At the optPBE-vdW level, Hf2MoTiO8 [C222, no. 21] shows an atomic volume of 13.3 Å^3/atom.

At the PET-OMAD-S+D3(BJ) (machine-learned potential) level, C31H16Br2N9 [P-1, no. 2] (at 3 GPa) shows an atomic volume of 9.9 Å^3/atom. In the lab, C31H16Br2N9 (P-1) at ambient pressure shows a volume of 12.22 Å³/atom (293 K, diffraction).

According to r2SCAN+D3(BJ), NbSn2Se6 [C2/m] has an atomic volume of 25.4 Å^3/atom.

According to r2SCAN+D3(BJ), AgCoCl3 [Cmc2_1, no. 36] has an atomic volume of 23.4 Å^3/atom.